First-principles data

According to r2SCAN+rVV10, Ca2SnS4 (Fddd) has a calculated electronic band gap of 2.26 eV. Experiment gives Ca2SnS4 (orthorhombic) a band gap of 2.32 eV. At the HSE06 level, β-MgMoO4 shows a calculated electronic band gap of 5.20 eV. In the lab, it shows an optical gap of 4.97 eV (the energy at which the edge's Urbach tails converge, from 100 to 500 K, by optical absorption, on a single crystal). At the r²SCAN level, Y3B (R-3m) shows a calculated electronic band gap of 0.00 eV. At the r2SCAN+rVV10 level, AlO(OH) (Pmn21) shows a calculated electronic band gap of 6.90 eV. According to HSE06, Fr4SrCdTe4 (I222) has a calculated electronic band gap of 2.48 eV. At the HSE06 level, CuHgF7 (C2/c) shows a calculated electronic band gap of 2.70 eV. According to r2SCAN+rVV10, Mg2SnMoSe6 (P1) (no spin) has a calculated electronic band gap of 0.00 eV. According to HSE06, CaPb(BO3)2 (R-3) has a calculated electronic band gap of 3.63 eV. At the r2SCAN+rVV10 level, NiMnTe3 (R-3) shows a calculated electronic band gap of 0.00 eV. According to r2SCAN+U, TiV2O4 (Imma) has a calculated electronic band gap of 0.59 eV. According to HSE06, m-LaNbO4 has a calculated electronic band gap of 5.36 eV. In experiments on LaNbO4 (C2/c), the band gap is 4.35 eV (monoclinic fergusonite, powder, UV-vis diffuse reflectance). According to HSE06, NaCaBiO4 (Imma) has a calculated electronic band gap of 2.63 eV.